Calculated properties

SnTiBa2O6 in P4/mmm by GLLB-SC => electron effective mass m* 0.44 m₀
CdWN2 in P63/mmc by r2SCAN+SOC => density of states within about 0.2 eV of the Fermi energy 0.096 states/eV per atom
GdOH in R-3m, biaxially strained by -1.5% in the (0001) plane by mTASK => maximum local spin moment 6.771 μ_B
pyrochlore V2Lu2O7, ferromagnetic by PBEsol => E_form -2.99 eV/atom
wurtzite AlAs, +1% uniaxial deformation along [0001] by PBEsol+D3 => theoretical smallest direct gap 1.925 eV; vs expt.: unstrained AlAs (zincblende, F-43m): smallest direct gap = 3.02 eV (300 K)
CH3N3O2S in P-1 by LDA (remark: doubtful) => harmonic average of the effective mass of holes over crystal directions 4.390 m₀
GaCrCo2O6 in R3, biaxially strained by -1.6% in the (0001) plane by HSE06 => theoretical E_g 2.79 eV
C10H6Se2 in P-1, at 1.5 GPa by r2SCAN+D3(BJ) => V/N 10.6 Å3/atom; vs expt.: C10H6Se2 (P-1) at ambient pressure: volume = 12.25 Å³/atom (298 K, diffraction)
NbVO4 in Pmc21 by r2SCAN-L => net magnetic moment μ 0.33 μB/atom
V3BaO8 in C2/m, biaxially strained by +2% in the (001) plane by LDA (remark: doubtful: the average over energy may be far from the value at the Fermi level itself, and can even change the other way) => density of states within about 0.4 eV of the Fermi energy 0.320 states/eV per atom
RhRb5SeO2 in P4/mmm by r2SCAN => net magnetic moment μ 0.22 μB/atom
Zn4Ru2Sc3 in C2/m by PET-OMat-S (machine-learned potential) => E_form -0.33 eV/atom
AuCs5O2Se in P4/mmm by MVS => power reflection coefficient at 589 nm 11.04 %, index of refraction at 589 nm 1.994, extinction coefficient at 589 nm 0.036, index of refraction at 193 nm 1.554, extinction coefficient at 193 nm 0.780
WRu2Ni3Al4 in P4mm by r2SCAN+rVV10 (remark: doubtful: it includes the strain energy of another functional's geometry) => E_form -0.54 eV/atom
NiIr8 in I4/mmm, biaxially strained by +1% in the (110) plane by PBEsol => power reflection coefficient at 589 nm 76.80 %, index of refraction at 589 nm 2.756, extinction coefficient at 589 nm 5.780, index of refraction at 193 nm 0.941, extinction coefficient at 193 nm 1.961
C3H9ClPb in P21/m by HSE06+D3 => density 2.840 g/cc, average nearest-neighbor distance ⟨d_NN⟩ 1.273 Å, β (conventional cell) 89.93 degrees, average of the 3 shortest interatomic distances from the Pb site 2.198 Å
wurtzite-derived Mg2PN3, +1.2% uniaxial deformation along [010] by r2SCAN => theoretical E_g 4.29 eV; vs expt.: unstrained Mg2PN3 (Cmc21): band gap = 5.3 eV (powder, N K-edge X-ray emission and absorption spectroscopy)
VCo2Ga in Fm-3m by PBEsol+DMFT => largest long-lived d-shell local moment in the paramagnetic state 0.566 μ_B, largest unscreened (instantaneous) d-shell local moment 1.825 μ_B, mass enhancement factor 1.970
Cu2CaSiSe3Te in Ama2 by LDA (remark: doubtful: it includes the strain energy of another functional's geometry) => configurational energy relative to the ordered Cm structure containing 54% unlike pairs 16.63 meV/atom
CsGeO6Cl in P312, +1.6% uniaxial deformation along [11-20] by PBEsol => strain-induced change in total energy 1.486 meV/atom, uniaxial tensile stress (negative in compression) 2.232 GPa
β-Sn, +2.4% uniaxial deformation along [001] by HSE06 => density of states within about 0.2 eV of the Fermi energy 0.406 states/eV per atom, average electron speed at the Fermi level 14.19 10⁵ m/s
K2ScH5 in P4/mmm by PET-OMat-S (machine-learned potential) => compression modulus 14 GPa
Sn3TiS7Se in R3m by WC => harmonic average of the effective mass of holes over crystal directions 0.864 m₀
TaIrNi2 in P4/mmm by SevenNet-l3i5 (machine-learned potential) => G_VRH 66.67 GPa, aggregate Young's modulus Y (VRH) 184.0 GPa, C11 354.7 GPa, C12 250.9 GPa, C13 204.3 GPa, C33 295.0 GPa
HfMo3V2N6 in P3m1 by MACE-MPA-0 (machine-learned potential) (remark: without LO-TO splitting) => highest Γ-point phonon frequency 553 cm⁻¹
Pt5S8Se2 in P-3m1 by TASK => theoretical E_g 0.88 eV
Ni6VSi in P4/mmm, -0.8% uniaxial deformation along [100] by r2SCAN => c 6.978 Å, density 8.417 g/cc, average nearest-neighbor distance ⟨d_NN⟩ 2.458 Å, min. Si–1NN distance 2.453 Å, longest Si bond length in the first coordination shell 2.469 Å, mean transverse normal strain 0.299 %
C8H18N2Te4 in C2/m by HSE06+D3(BJ) => theoretical E_g 1.48 eV
rock-salt HgSe in Fm-3m, at 6 GPa by PET-OMat-S (machine-learned potential) => V/N 22.4 Å3/atom; vs expt.: HgSe (F-43m) at ambient pressure: volume = 28.15 Å³/atom (diffraction)
Al2Ag2TaGe in I4/mmm by MS0 => density of states within about 0.4 eV of the Fermi energy 0.370 states/eV per atom
Ta4RhNi in I422 by HSE06 => V/N 16.2 Å3/atom
MnCrTa2 in Fm-3m by SCAN+rVV10 => density of states within about 0.2 eV of the Fermi energy 0.792 states/eV per atom, average electron speed at the Fermi level 4.079 10⁵ m/s